{"compound": "GaAs", "space_group": "Cmc21", "method": "PET-OMAD-S (machine-learned potential)", "shear modulus (Hill average) [GPa]": 36.68, "Young's modulus (Hill average) [GPa]": 92.62, "Poisson's ratio (Hill average)": 0.263, "longitudinal speed of sound in a polycrystal [km/s]": 4.642, "transverse speed of sound in a polycrystal [km/s]": 2.634, "elastic Debye temperature [K]": 307.9, "measured": "GaAs (F-43m): shear modulus = 46.6 GPa, Poisson's ratio = 0.24, longitudinal speed of sound = 5.24 km/s, transverse speed of sound = 3.35 km/s (300 K), Debye temperature = 360 K (300 K); GaAs (zincblende, F-43m): Young's modulus = 120 GPa"}
{"compound": "aluminum monoxycarbide", "space_group": "#115", "method": "PET-OMAD-S (machine-learned potential)", "shear modulus (Hill average) [GPa]": 64.25, "Young's modulus (Hill average) [GPa]": 167.0, "elastic constant C11 [GPa]": 296.3, "elastic constant C12 [GPa]": 109.9, "elastic constant C13 [GPa]": 134.8, "elastic constant C33 [GPa]": 119.0}
{"compound": "double perovskite barium magnesium tungstate", "method": "PBEsol", "shear modulus (Hill average) [GPa]": 81.92, "Young's modulus (Hill average) [GPa]": 204.6, "elastic constant C11 [GPa]": 224.4, "elastic constant C12 [GPa]": 91.59, "elastic constant C44 [GPa]": 94.25, "Poisson's ratio (Hill average)": 0.249}
{"compound": "Na2Al2SSe3", "space_group": "#5", "method": "PBEsol", "shear modulus (Hill average) [GPa]": 8.31, "Young's modulus (Hill average) [GPa]": 22.87, "Poisson's ratio (Hill average)": 0.376, "longitudinal speed of sound in a polycrystal [km/s]": 3.682, "transverse speed of sound in a polycrystal [km/s]": 1.642}
{"compound": "ZnPSeS2", "space_group": "C2/m", "method": "PET-OMAD-S+D3(BJ) (machine-learned potential)", "shear modulus (Hill average) [GPa]": 27.86, "Young's modulus (Hill average) [GPa]": 68.61, "Poisson's ratio (Hill average)": 0.231}
{"compound": "Ge6S2Se3Te", "space_group": "#12", "method": "PBEsol", "shear modulus (Hill average) [GPa]": 37.46, "Young's modulus (Hill average) [GPa]": 89.06, "Poisson's ratio (Hill average)": 0.189, "longitudinal speed of sound in a polycrystal [km/s]": 4.207, "transverse speed of sound in a polycrystal [km/s]": 2.606, "elastic Debye temperature [K]": 306.8}
{"compound": "B2Ga2Al3Sb7", "space_group": "#160", "method": "PET-OMat-S (machine-learned potential)", "shear modulus (Hill average) [GPa]": 30.68, "Young's modulus (Hill average) [GPa]": 77.25, "elastic constant C11 [GPa]": 93.03, "elastic constant C12 [GPa]": 31.13, "elastic constant C13 [GPa]": 28.80, "elastic constant C33 [GPa]": 119.7}
{"compound": "LaCoAs", "space_group": "I41md", "method": "SevenNet-l3i5 (machine-learned potential)", "shear modulus (Hill average) [GPa]": 15.86, "Young's modulus (Hill average) [GPa]": 44.96, "elastic constant C11 [GPa]": 109.7, "elastic constant C12 [GPa]": 67.57, "elastic constant C13 [GPa]": 88.20, "elastic constant C33 [GPa]": 125.2}
{"compound": "Sc3GaAlN5", "space_group": "R3m", "method": "PET-OMat-S (machine-learned potential)", "shear modulus (Hill average) [GPa]": 58.92, "Young's modulus (Hill average) [GPa]": 155.7, "elastic constant C11 [GPa]": 246.5, "elastic constant C12 [GPa]": 97.81, "elastic constant C13 [GPa]": 82.10, "elastic constant C33 [GPa]": 295.0}
{"compound": "BaLaCuS3", "space_group": "#63", "method": "SevenNet-l3i5 (machine-learned potential)", "shear modulus (Hill average) [GPa]": 14.67, "Young's modulus (Hill average) [GPa]": 40.02, "Poisson's ratio (Hill average)": 0.364, "longitudinal speed of sound in a polycrystal [km/s]": 3.806, "transverse speed of sound in a polycrystal [km/s]": 1.761, "elastic Debye temperature [K]": 200.6}
{"compound": "Nb2Os3Sn2", "space_group": "#160", "method": "MACE-MPA-0 (machine-learned potential)", "shear modulus (Hill average) [GPa]": 66.10, "Young's modulus (Hill average) [GPa]": 180.3, "elastic constant C11 [GPa]": 330.4, "elastic constant C12 [GPa]": 189.1, "elastic constant C13 [GPa]": 156.2, "elastic constant C33 [GPa]": 325.3}
{"compound": "KInSTe", "space_group": "#9", "method": "MACE-MPA-0 (machine-learned potential)", "shear modulus (Hill average) [GPa]": 7.93, "Young's modulus (Hill average) [GPa]": 20.96, "Poisson's ratio (Hill average)": 0.322, "longitudinal speed of sound in a polycrystal [km/s]": 2.887, "transverse speed of sound in a polycrystal [km/s]": 1.480, "elastic Debye temperature [K]": 149.5}
{"compound": "CdGaSbSe", "space_group": "#160", "method": "PET-OMAD-S (machine-learned potential)", "shear modulus (Hill average) [GPa]": 21.17, "Young's modulus (Hill average) [GPa]": 55.45, "elastic constant C11 [GPa]": 82.18, "elastic constant C12 [GPa]": 33.34, "elastic constant C13 [GPa]": 28.88, "elastic constant C33 [GPa]": 90.79}
{"compound": "K2PbSnBi2", "space_group": "P3m1", "method": "LDA", "shear modulus (Hill average) [GPa]": 13.30, "Young's modulus (Hill average) [GPa]": 33.42, "elastic constant C11 [GPa]": 45.77, "elastic constant C12 [GPa]": 17.94, "elastic constant C13 [GPa]": 14.45, "elastic constant C33 [GPa]": 28.10}
{"compound": "MgHfIr2", "space_group": "#225", "method": "PET-OMAD-S (machine-learned potential)", "shear modulus (Hill average) [GPa]": 85.97, "Young's modulus (Hill average) [GPa]": 224.5, "elastic constant C11 [GPa]": 266.3, "elastic constant C12 [GPa]": 155.8, "elastic constant C44 [GPa]": 115.6, "Poisson's ratio (Hill average)": 0.306}
{"compound": "AgNa2YCl6", "space_group": "R3", "method": "PBEsol", "shear modulus (Hill average) [GPa]": 7.38, "Young's modulus (Hill average) [GPa]": 20.38, "elastic constant C11 [GPa]": 39.96, "elastic constant C12 [GPa]": 25.34, "elastic constant C13 [GPa]": 22.61}